Calculated properties

* Li2CdSnS4 (Pmn21), +1.2% biaxial strain in the (001) plane: DFT-r2SCAN cell volume per atom 23.2 A^3/atom [measured: unstrained Li2CdSnS4 (Pmn21): volume = 22.48 Å³/atom (296 K, diffraction)]
* NbTaCN (P3m1), -2.4% biaxial strain in the (0001) plane: DFT-PBEsol cell volume per atom 10.3 A^3/atom
* SnBr4 (tetrabromostannane) (P21/c), at 2 GPa: rev-vdW-DF2 cell volume per atom 30.9 A^3/atom [measured: SnBr4 (P21/c) at ambient pressure: volume = 38.96 Å³/atom (diffraction)]
* Hf2YKO6 (Amm2): LAK cell volume per atom 13.9 A^3/atom
* BiFe3Li2O8 (R-3m): PBE+U cell volume per atom 11.8 A^3/atom
* NbVO4 (Cmmm), -2% biaxial strain in the (100) plane: MACE-MPA-0 (machine-learned potential) cell volume per atom 11.3 A^3/atom
* B2 MnZn (Pm-3m): DFT-PBE cell volume per atom 13.9 A^3/atom [measured: volume = 14.47 Å³/atom (diffraction)]
* CuSiO3 (Pmn21), at 2 GPa: DFT-PBE cell volume per atom 12.6 A^3/atom [measured: CuSiO3 (R-3) at ambient pressure: volume = 15.50 Å³/atom (diffraction)]
* NbScSiGe (Pmc21): DFT-PBEsol cell volume per atom 16.5 A^3/atom
* Tl4O3 (P21/m): PBE+D3(BJ) cell volume per atom 19.9 A^3/atom
* Al6Pt3Ir (P3m1): DFT-PBEsol cell volume per atom 15.8 A^3/atom
* CdZrO3 (cadmium zirconate) (R3c): DFT-PBEsol cell volume per atom 12.9 A^3/atom
* NiCoGeSi (P21), +2% biaxial strain in the (001) plane: PET-OMat-S (machine-learned potential) cell volume per atom 12.2 A^3/atom
* InBN2 (P-4m2): r2SCAN+D3(BJ) cell volume per atom 9.9 A^3/atom
* Ga2NP (P3m1): DFT-PBE cell volume per atom 16.1 A^3/atom
* Si11GeN16 (P1), -2% uniaxial strain along [001]: SevenNet-l3i5+D3(BJ) (machine-learned potential) cell volume per atom 10.5 A^3/atom
* PtTi2ZrSi4 (Pm), -0.5% biaxial strain in the (001) plane: DFT-PBEsol cell volume per atom 15.4 A^3/atom
* CoMnSr2O6 (Fm-3m): SevenNet-l3i5 (machine-learned potential) cell volume per atom 11.8 A^3/atom
* Al2Ta (P6/mmm): PET-OMAD-S (machine-learned potential) cell volume per atom 15.9 A^3/atom
* Ge2Ga2O5 (P-3m1), at 1 GPa: rev-vdW-DF2 cell volume per atom 11.7 A^3/atom
* Ni2SeS (P-6m2): DFT-PBE cell volume per atom 14.5 A^3/atom
* NiPd2MoGe2 (P-4m2), -2.4% biaxial strain in the (100) plane: DFT-r2SCAN cell volume per atom 14.7 A^3/atom
* Zn2MnTe3 (Cm), -0.8% uniaxial strain along [100]: PET-OMat-S (machine-learned potential) cell volume per atom 30.1 A^3/atom
* Cd4SeTe3 (Pmm2), -3% biaxial strain in the (100) plane: Stillinger-Weber (force field) cell volume per atom 31.2 A^3/atom
* LuTaO4 (lutetium orthotantalate) (P-4m2), at 4.5 GPa: CHGNet 0.3.0 (machine-learned potential) cell volume per atom 11.0 A^3/atom [measured: LuTaO4 (P2/c) at ambient pressure: volume = 11.92 Å³/atom (diffraction)]
* pyrite-type ruthenium(IV) sulfide (Pa-3): PET-OMat-S (machine-learned potential) cell volume per atom 15.0 A^3/atom [measured: volume = 14.72 Å³/atom (diffraction)]
* cubic trilithium bismuthide (Fm-3m): DFT-PBEsol cell volume per atom 18.4 A^3/atom
* SnHfSrBaO6 (Pmmm), -0.8% uniaxial strain along [010]: DFT-PBE cell volume per atom 14.3 A^3/atom
* Au2SrS4 (I41/a): DFT (LDA) cell volume per atom 21.3 A^3/atom
* SnGe (P63mc): optB88-vdW cell volume per atom 29.7 A^3/atom
* lonsdaleite (carbon) (P63/mmc): DFT-PBE cell volume per atom 5.7 A^3/atom [measured: volume = 5.56 Å³/atom (diffraction)]
* Mg2Si (dimagnesium silicide) (Fm-3m): DFT-PBEsol cell volume per atom 21.1 A^3/atom [measured: volume = 21.22 Å³/atom (diffraction)]